Calculated properties

TASK predicts that LaIr3Pt2 (P6/mmm) has a mean density of states in a window of roughly ±0.4 eV centred on EF of 0.712 states/eV per atom.

r2SCAN predicts that a neutral Ba vacancy (site 3 of 3) in KBa3Nb4O12 (P4/mmm) (40-atom cell) has a mean density of states in a window of roughly ±0.4 eV centred on EF of 0.193 states/eV per atom.

CHGNet 0.3.0 (machine-learned potential) predicts that VO₂ (I4₁/amd) has a V/N of 11.4 A^3/atom. In experiments on VO2 (P21/c), the volume is 9.84 Å³/atom (diffraction).

PBEsol gives a neutral La-on-Ba antisite in Ba2LaRuO6 (P-1) (30-atom cell, from the pure elements) (remark: not the ground state) a formation enthalpy of -1.35 eV.